compound	space group	lab value	theory	cell volume per atom [Å³/atom]
ZrCl2	C2/m	ZrCl2 (R3m): volume = 21.33 Å³/atom (diffraction)	r2SCAN+rVV10	22.3